First-principles data

rhombohedral IrCu5 (R32)
functional: DFT-HSE06
theoretical band gap: 0.0 eV

monoclinic InGaAl2N4 (C2/m), P = 2.5 GPa
functional: BEEF-vdW
theoretical band gap: 2.0 eV

rhombohedral MgHgO2 (R-3m), P = 4 GPa
functional: GW (G0W0@PBE)
theoretical band gap: 2.8 eV

tetragonal B2NP (P-4m2), P = 2 GPa
functional: DFT-HSE06
theoretical band gap: 1.4 eV

Li2InI3 (P-4m2), at 4 GPa
functional: DFT-HSE06
theoretical band gap: 2.6 eV

Au2BrI (P42cm)
functional: DFT-r2SCAN
theoretical band gap: 1.6 eV

Hg4ZnSe2Te3 (R3m)
functional: DFT-r2SCAN
theoretical band gap: 0.0 eV

GeHf3C3Sn (Amm2)
functional: DFT-r2SCAN
theoretical band gap: 0.0 eV

tetragonal MgAu2Al (P4/mmm)
functional: BEEF-vdW
theoretical band gap: 0.0 eV

monoclinic K4HClBr2 (P2/m)
functional: M06-SX
theoretical band gap: 4.9 eV

orthorhombic In2BiSbS6 (Pmn2_1), ε_biax = +0.75% in the (100) plane
functional: GW (G0W0@HSE06)
theoretical band gap: 2.6 eV

tetragonal Na2NiBr5 (I4mm)
functional: PBE0
remark: doubtful: the step to a band edge, which was taken from another method's bands, may not hold here
theoretical band gap: 1.1 eV

rhombohedral SnSe2 (R-3m)
functional: r2SCAN+D3(BJ)
theoretical band gap: 0.6 eV
measured: SnSe2 (P-3m1): band gap = 1.23 eV (piezoreflectance and absorption)

monoclinic PbP2O6 (C2/m)
functional: DFT-HSE06
theoretical band gap: 5.6 eV

c-BP
functional: DFT-PBEsol
theoretical band gap: 1.1 eV
measured: band gap = 2.0 eV (adamantine, 300 K)

orthorhombic Mg3HgS4 (Cmmm), [100]–[010] shear strain: +1.8%
functional: AM05
theoretical band gap: 0.4 eV

trigonal MgZnO2 (P-3m1)
functional: LDA (VWN)
theoretical band gap: 2.0 eV
measured: Mg0.5Zn0.5O (alloy): band gap = 4.5 eV (film)

tetragonal La10MgCd (I4/mmm)
functional: DFT-PBEsol
theoretical band gap: 0.0 eV

hexagonal Re2MoS4Se2 (P-6m2)
functional: HSEsol
theoretical band gap: 0.0 eV

LaOBr (P4/nmm)
functional: DFT-r2SCAN
theoretical band gap: 4.3 eV
measured: band gap = 5.35 eV (powder, diffuse reflectance)

monoclinic Ba2SrPbTe4 (P2/m)
functional: DFT-HSE06
theoretical band gap: 2.6 eV

monoclinic MoP2 (C2/m), P = 6 GPa
functional: DFT-HSE06
theoretical band gap: 0.0 eV
measured: MoP2 (orthorhombic Cmc21) at ambient pressure: band gap = 0 eV (metallic, no gap)

Rb3BiSe4 (I-43m)
functional: GW (G0W0@PBE)
theoretical band gap: 2.2 eV

tetragonal BaScGeF (P4/nmm)
functional: DD-r2SCANH
theoretical band gap: 1.6 eV

Ru3Al2Si (P4/mmm)
functional: DFT (LDA)
theoretical band gap: 0.0 eV

Ag3ScIn2Se6 (C2/m)
functional: DFT-HSE06
theoretical band gap: 1.6 eV

AuNiIn (F-43m), on the lattice of AuAgIn
functional: DFT-HSE06
theoretical band gap: 0.0 eV

hexagonal CsY2TlSe4 (P-6m2), -1% uniaxial deformation along [0001]
functional: DFT-HSE06
theoretical band gap: 2.3 eV

tetragonal SrRhAl4Si2 (P4/mmm)
functional: HSE12s
theoretical band gap: 0.0 eV

Sn4CO (P2/m)
functional: HSEsol
theoretical band gap: 0.0 eV

rhombohedral Mg2Cd3Se5 (R-3m)
functional: DFT-r2SCAN
theoretical band gap: 0.8 eV

orthorhombic WRuCu2 (Cmcm)
functional: DFT-r2SCAN
theoretical band gap: 0.0 eV